First-principles data

We ran rev-vdW-DF2 on LiCdI3 [C2/m] and found that its hole effective mass (harmonic mean over directions) is 0.722 m0.

We ran PBEsol on Cr5Te4 [I4/m] and found that its mean atomic volume is 18.3 Å3/atom.

In the lab, VO2 (P42/mnm) shows a volume of 9.77 Å³/atom (diffraction). We ran SevenNet-l3i5 (machine-learned potential) on rutile VO2 [P42/mnm] and found that its mean atomic volume is 10.3 Å3/atom.

We ran PBEsol on LuZnPO [R-3m] (ε_[0001] = -2.4%, uniaxial) and found that its mean atomic volume is 15.3 Å3/atom.